| formula | space group | system | method | calculated E_gap [eV] | experiment |
|---|---|---|---|---|---|
| Si4C3Ge | Amm2 | -2% uniaxial strain along [001] | r2SCAN+D3(BJ) | 0.00 | - |
| Ga1 In1 O6 Y2 | P-6m2 | - | revPBE | 2.15 | - |
| Mo1 Ti1 | Cmmm | (001)-plane biaxial strain: +1% | AM05 | 0.00 | - |
| K5 Rb1 S6 | Amm2 | (100)-plane biaxial strain: -1.5% | r2SCAN+D4 | 1.78 | - |
| Hf3 Sc1 Si8 Ti4 | Pm | +2.4% biaxial strain parallel to (001), zero out-of-plane strain | DFT-PBEsol | 0.00 | - |
| As3 Ga2 In2 P1 | R3m | - | B3LYP | 0.84 | - |
| Hf1 Li2 Pb1 Se4 | Pmm2 | 2 GPa | DFT-PBE | 0.29 | - |
| Nb1 O4 Y1 | P2_1/c | - | DFT-PBE | 2.18 | Nb1 O4 Y1 (C2/c): band gap 4.4 eV (transmittance) |
| ordered MoS0.5Se1.5 | - | two-dimensional (2D) nanosheet, uniaxial strain εyy = -1%, y in-plane and ⊥ shortest lattice vector | WC | 1.62 | - |
| Mo3 N4 Nb1 | P-3m1 | - | DFT-PBE | 0.00 | - |
| InAl2P3 | P3m1 | at 4 GPa | hybrid DFT (HSE06) | 1.87 | - |
| ordered Hf0.75Zr0.25O2 | Pmm2 | - | HSE06@PBE | 6.36 | - |
| BaSr2Cl6 | P-6 | -4.5% biaxial strain in the (0001) plane | DFT-PBE | 4.98 | - |
| S1 Se1 W1 | - | two-dimensional (2D) nanosheet | PBEsol+SOC | 1.47 | - |
| Nb3Si | P42/n | on the lattice of Zr3Si | r2SCAN+SOC | 0.00 | unstrained Nb3Si (A15, Pm-3n): band gap 0 eV (a metal, no gap) |
| rock-salt AgCl | Fm-3m | -1.5% [001] uniaxial strain | GW (G₀W₀@PBE) | 2.11 | unstrained AgCl (Fm-3m): band gap 3.25 eV |